Q: What does r2SCAN+rVV10 give for InTe (space group P6₃/mmc, hexagonal)?
A: The computed least direct gap is 0.82 eV and the computed band gap with spin-orbit coupling is 0.56 eV.
Experimentally, InTe (P63/mmc) has a band gap of 1.8 eV (film, 2 layers, scanning tunnelling spectroscopy) and a band gap of 2.1 eV (film, 1 layer, scanning tunnelling spectroscopy).